- MgZn (space group P-6m2), +1.5% biaxial strain in the (0001) plane: PBE+D4 lowest zone-centre optic mode frequency (negative when imaginary) 134.2 cm-1
- AlBN2 (space group P3m1): PBEsol calculated minimum vertical band gap 2.759 eV
- Ni2Pd2GeSi3 (space group Pm, monoclinic), +1% equibiaxial strain in (001): optB86b-vdW calculated electronic band gap 0.00 eV
- B2NP (space group P3m1, trigonal), (11-20) biaxial strain, ε∥ = +2%, ε⊥ = 0: LDA lowest zone-centre optic mode frequency (negative when imaginary) 285.0 cm-1
- ordered Mg0.75Zn0.25O (space group Pm-3m, cubic), [001]–[110] shear strain: +1.5%: r2SCAN elastic strain energy 0.919 meV/atom, σ_shear 2.082 GPa
- TaCuS3 (space group Pnma, orthorhombic): PBEsol atomic volume 19.0 Å³/atom; vs observed: volume = 19.80 Å³/atom (diffraction)
- ordered Zr0.25Ti0.75Si (space group Pmmm, orthorhombic): LDA (remark: doubtful: it includes the strain energy of another functional's geometry) ΔEf -0.62 eV per atom
- TiGeO4 (space group F-43m), on the lattice of SiGeO4: HSE06 calculated electronic band gap 6.98 eV